First-principles data

We ran MACE-MPA-0 (machine-learned potential) on Ag3Cd2PO6 [C2/m] and found that its Voigt–Reuss–Hill shear modulus is 33.52 GPa, its E_VRH is 91.53 GPa, its νH is 0.365, its isotropic aggregate VP is 4.868 km/s, its S-wave velocity of the polycrystalline material is 2.243 km/s and its θD from elastic constants is 311.9 K.
When WSbBi [I4/mmm] is calculated with vdW-DF-C09, the density of electronic states g(E) within roughly 0.2 eV on either side of the Fermi level is 0.457 states/eV per atom.
We ran DFT (LDA) on ScAgP2Se6 [P-31c] and found that its computed minimum vertical band gap is 1.462 eV.
When FeC4O4 [Ibam] (+1% uniaxial strain parallel to [100]) is calculated with mBJ, the computed band gap Eg is 2.90 eV.
When Lu2Si2O7 [C2/m] is calculated with PET-OMAD-S (machine-learned potential), the volume is 12.7 Å³/atom. Experimentally, it has a volume of 12.51 Å³/atom (293 K, diffraction).
We ran r²SCAN+rVV10 on the Ba-Ca-Ni-Cu compound BaCa3Ni6Cu2 [R3m] and found that its density of electronic states g(E) within roughly 0.4 eV on either side of the Fermi level is 0.615 states/eV per atom.
We ran DFT-r2SCAN on K6Fe2O5 (potassium iron oxide) [Cm] and found that its electron band mass is 0.94 mₑ.
When C8H12O4 [P-1] (under 6 GPa) is calculated with TASK, the electron band mass is 2.81 mₑ.
We ran DFT-PBEsol on ordered Mg0.6Hg0.4Se [I-4m2] and found that its θD from elastic constants is 185.2 K.
We ran PBEsol+SOC on CrMoN2 (chromium molybdenum nitride) [P4/mmm] (under 3 GPa) and found that its computed band gap Eg is 0.00 eV.
When CH3Cl [Cmc21] is calculated with r²SCAN+D3(BJ), the computed band gap Eg is 6.10 eV.
When IrCo6Pt [P-6m2] is calculated with DFT-HSE06, the net magnetization is 1.69 μB/atom.
We ran r²SCAN-L on the Sr-Cu-Ga-Sn compound Sr2Cu3GaSn4 [P-4m2] (with the lattice vectors of Sr2Ag3GaSn4) (remark: doubtful) and found that its density of electronic states g(E) within roughly 0.2 eV on either side of the Fermi level is 0.423 states/eV per atom.
We ran DFT-r2SCAN on the Nb-Cr-Ni compound Nb6Cr5Ni [Immm] (-1.2% uniaxial strain parallel to [001]) and found that its a is 4.405 Å, its b is 6.174 Å, its lattice parameter c is 12.88 Å, its D_calc is 8.305 g/cc, its avg. NN distance rNN is 2.635 Å and its shortest Ni nearest-neighbour distance is 2.675 Å.
We ran DFT-r2SCAN on Ge4SSe2Te [R3m] and found that its electron band mass is 0.25 mₑ.
We ran DFT-HSE06 on Pb4ZnS5 (lead zinc sulfide) [R-3m] (with the lattice vectors of Pb4CdS5) and found that its computed minimum vertical band gap is 0.973 eV.